compound & symmetry & system & method & remark & result & experiment \\
\hline
Ba2SnRuO6 & P4/mmm, No. 123 & - & HSE06 & - & magnetic moment 0.21 μB per atom & - \\
HfSiO4 & P2, No. 3 & -2.25% uniaxial strain parallel to [010] & r2SCAN & - & cell parameter a 5.758 Å; b 6.017 Å; lattice constant c 9.547 Å; volumetric mass density 4.077 g cm⁻³; ⟨dNN⟩ 1.700 Å; minimum first-shell distance around Si 1.614 Å & unstrained HfSiO4 (hafnon, zircon type, I41/amd): density 6.976 g/cm³ (from X-ray cell) \\
GeSi3 & R3m, No. 160 & pressure: 1.5 GPa & HSE06@PBE & - & computed lowest direct bandgap 1.729 eV & - \\
GaAl3N4 & P-43m, No. 215 & +1% (001) biaxial strain & PBE & - & total (electronic + ionic) dielectric constant 9.2 & - \\
ZnSiSe3 & - & 2D sheet & MACE-MPA-0 (machine-learned potential) & without LO-TO splitting & highest Γ-point phonon frequency 346 cm-1 & - \\
RbAu5 & P6/mmm & - & PBEsol & - & DOS near EF (about ±0.2 eV) 0.224 states/eV per atom & - \\
wurtzite GaAs & P63mc & +0.75% uniaxial strain along [0001] & MACE-MPA-0+D3(BJ) (machine-learned potential) & - & average volume per atom 23.0 Å3/atom & unstrained GaAs (F-43m): volume 22.59 Å³/atom (diffraction) \\
InGaAsSb & R3m & +3.6% biaxial strain in the (0001) plane & PBE & - & average volume per atom 31.7 Å3/atom & - \\
rock-salt CrTe & - & - & HSEsol & - & magnetic moment 2.00 μB per atom & CrTe (P63/mmc): saturation moment per atom 1.25 μB \\
MnSn2 & I4/mcm, No. 140 & - & PBE & - & DOS near EF (about ±0.2 eV) 0.521 states/eV per atom; spin polarisation near the Fermi level -32.72 %; largest local magnetic moment (spin contribution) 2.267 μ_B & ordered moment 2.33 μB (tetragonal, for Mn, 4.2 K) \\
In2PAs & P-4m2, No. 115 & - & PET-OMAD-S (machine-learned potential) & - & Hill-averaged shear modulus GH 27.96 GPa; E_VRH 72.44 GPa; c11 103.5 GPa; c12 26.60 GPa; c13 47.06 GPa; c33 83.21 GPa & - \\
Hf2TiNbN4 & Pmn21 & +2% biaxial strain in the (001) plane, other dimensions held & PET-OMAD-S (machine-learned potential) & - & total energy per atom referenced to zero strain 15.95 meV per atom; half-trace of the in-plane stress tensor (compression negative) 11.44 GPa & - \\
Ca2In2O5 & C2/c, No. 15 & - & PBE & - & electron effective mass m* 0.23 m_0 & - \\
CuAsF4 & Cmmm & at 9 GPa & CHGNet 0.3.0 (machine-learned potential) & doubtful: it relaxed to a cell whose proportions differ from the given one's by over 8% & average volume per atom 12.4 Å3/atom & - \\
bcc Fe & - & - & PBEsol & - & θD from the mean sound velocity 519.7 K & Debye temperature 470 K (compiled low-temperature limit) \\
CrTiCN & Cm & +3.6% shear strain between [001] and [010] & PBE & - & DOS near EF (about ±0.4 eV) 0.357 states/eV per atom; largest local magnetic moment (spin contribution) 1.691 μ_B & - \\
LiBiF4 & R-3m, No. 166 & - & PBE+D3 & doubtful & direction-averaged hole mass mh (harmonic mean) 5.359 m_0 & - \\
cubic AlAs & - & [001]–[110] shear strain: +3% & PBE & - & direction-averaged hole mass mh (harmonic mean) 0.232 m_0; total energy per atom referenced to zero strain 3.386 meV per atom; shear component of the stress tensor 1.536 GPa & - \\
Sc2NbVAl4Sb4 & C222, No. 21 & -0.8% (010) biaxial strain & PBEsol & - & computed band-gap energy 0.00 eV & - \\
Cs2O & R-3m, No. 166 & -1.5% uniaxial strain parallel to [1-100] & HSE06@PBE & - & computed band-gap energy 1.82 eV & unstrained Cs2O (R-3m): band gap 2.0 eV \\
CoIrAgCu & P3m1, No. 156 & - & PBE & doubtful & magnetic moment 0.59 μB per atom & - \\
GeSiO4 & P-42_1m, No. 113 & - & RPBE & - & direction-averaged hole mass mh (harmonic mean) 1.313 m_0 & - \\
cubic perovskite SrTiO3 & - & - & PBEsol & - & electron effective mass m* 0.54 m_0 & electron mass 1.5 mₑ (a cyclotron mass, at a low temperature, by quantum oscillations, on electron-doped single crystals) \\
In2B2N3P & P3m1 & on the lattice of Ga2B2N3P & PBE+D3(BJ) & - & computed band-gap energy 0.00 eV & - \\
Sn3N4 & P31c & - & PBEsol & - & average volume per atom 16.9 Å3/atom & - \\
Mg2HgSeTe2 & I-4m2, No. 119 & +3.6% biaxial (001) strain at constant perpendicular cell length & PET-MAD-S 1.6 (machine-learned potential) & - & total energy per atom referenced to zero strain 21.02 meV per atom; half-trace of the in-plane stress tensor (compression negative) 2.755 GPa & - \\
TiGeO4 & Cmmm, No. 65 & - & PBEsol & - & average volume per atom 9.9 Å3/atom & - \\
NaSbSTe & Pmm2, No. 25 & pressure: 2 GPa & r2SCAN+D3(BJ)-ATM & doubtful & DOS near EF (about ±0.4 eV) 0.174 states/eV per atom & - \\
MoO2 & I41/amd & - & LDA & doubtful: it includes the strain energy of another functional's geometry & total energy with respect to the Fd-3m structure 1.93 meV per atom & - \\
Hg2SSe & Amm2, No. 38 & - & LDA & - & lowest zone-center optical phonon frequency (negative if imaginary) 10.85 cm-1 & - \\
SnSi2 & I-4m2 & on the lattice of GeSi2 & PBEsol & - & ⟨dNN⟩ 2.356 Å; avg. NN distance at the Sn site (4 neighbors) 2.441 Å & - \\
B2NP & P-6m2, No. 187 & - & LDA & - & lowest zone-center optical phonon frequency (negative if imaginary) -234.2 cm-1 & - \\